Simulation summary

We ran r2SCAN, from the optical spectrum on cubic PtBe (P213) and found that its plasma energy of the free electrons is 4.42 eV.
When hexagonal LiMgPt2 (P-6m2) is calculated with DFT-r2SCAN, the net moment is 0.00 μB per atom.
We ran DFT-r2SCAN on ScIrSi (Pnma) and found that its volume is 15.9 Å³ per atom.
When cubic Ba(OH)I (P213) is calculated with DFT-r2SCAN, the volume is 24.5 Å³ per atom.
When Ba2N3 (P-1) is calculated with a learned potential, which relaxed it where DFT didn't, the volume, as a learned potential alone relaxes it is 21.50 Å³ per atom, the formation energy, as a learned potential alone relaxes it is -0.469 eV per atom and the energy above rivals, as a learned potential alone relaxes it is 35 meV per atom.
When triclinic KNbWO6 (P1) is calculated with DFT-r2SCAN, the density is 4.83 g/cm³, the energy above competing phases is 6 meV/atom and the cohesive energy is 6.18 eV/atom.
When NaSnSe2 (R-3m) is calculated with r2SCAN+rVV10, the width of the clear window above the lowest plasmon is 0.50 eV, the width of the hyperbolic range of photon energy is 0.25 eV, the chroma C* is 6, the lightness L* is 61, the redness a* is 0.00 and the yellowness b* is -6.
We ran r2SCAN+D4 on monoclinic PtIr2(NH3)10Cl10 (C2/m) and found that its energy of formation is -0.62 eV per atom.
We ran r2SCAN+rVV10 on orthorhombic Lu7Ni2Te2 (Imm2) and found that its net moment is 0.00 μB per atom.
We ran DD-RSH-CAM on triclinic Li2Si6O13 (P-1) and found that its calculated band gap is 10.40 eV.
We ran rev-vdW-DF2 on trigonal In3SnPSe3 (P3m1) and found that its density is 5.17 g/cm³ and its energy above competing phases is 47 meV/atom.
When LiHg2ScO4 (C2/m) is calculated with DFT-r2SCAN, the mass of the electrons' large polaron is 0.668 mₑ, the Fröhlich coupling α of the electrons is 1.57, the binding of the electrons' large polaron is 93.3 meV, the mean energy of the longitudinal polar phonons is 60 meV, the electronic permittivity behind the polarons is 5.04 and the static permittivity behind the polarons is 13.2.
We ran r2SCAN, of the electrons alone on orthorhombic YTeBr (Pmmn) and found that its birefringence is 0.569 and its refractive index is 2.319.
We ran r2SCAN, from the optical spectrum on rhombohedral Ba2HgSbO6 (R-3) and found that its plasma energy of the free electrons is 2.62 eV.
We ran r2SCAN+rVV10 on rhombohedral Fe3CrO4(OH)4 (R3m) and found that its energy of formation is -1.55 eV per atom.
Measurements on KTe (P63/mmc) find a volume of 42.70 Å³/atom (diffraction). When orthorhombic KTe (Cmcm) is calculated with r2SCAN+rVV10, the volume is 41.3 Å³ per atom.
When tetragonal ScHO (I41md) is calculated with DFT-r2SCAN, the volume is 13.1 Å³ per atom.
We ran DFT-r2SCAN on tetragonal CsNi2P2 (I4/mmm) and found that its density is 4.95 g/cm³, its cohesive energy is 3.93 eV/atom and its states at Fermi level is 0.43 per eV per atom.
We ran r2SCAN, for the best-conducting or the mean polarisation on tetragonal NaIrB (P4/nmm) (remark: above a zero of ε1 at 1.36 eV that is too damped to count) and found that its energy of the lowest plasmon for the best-conducting or the mean polarisation is 8.82 eV.
We ran DD-r2SCANH with spin-orbit coupling on orthorhombic SbAsO4 (Pnma) and found that its calculated band gap is 5.92 eV.
We ran DFT-r2SCAN on hexagonal LiB (P63/mmc) and found that its net moment is 0.00 μB per atom.
Measurements on SnWO4 (Pnna) find a band gap of 1.7 eV (α, approximate). Measurements on SnWO4 (β, cubic, P213) find a band gap of 2.6 eV. When orthorhombic SnWO4 (Pnna) is calculated with DFT-HSE06, the calculated least direct gap is 2.00 eV and the calculated band gap with spin-orbit coupling is 1.89 eV.
We ran DFT-r2SCAN on cubic Mg3Ir4Ge (Im-3m) and found that its net moment is 0.00 μB per atom.
We ran PBEsol with the coupling to phonons on YPt2B2C (I4/mmm) and found that its Sommerfeld coefficient γ is 13.47 mJ/(mol K²).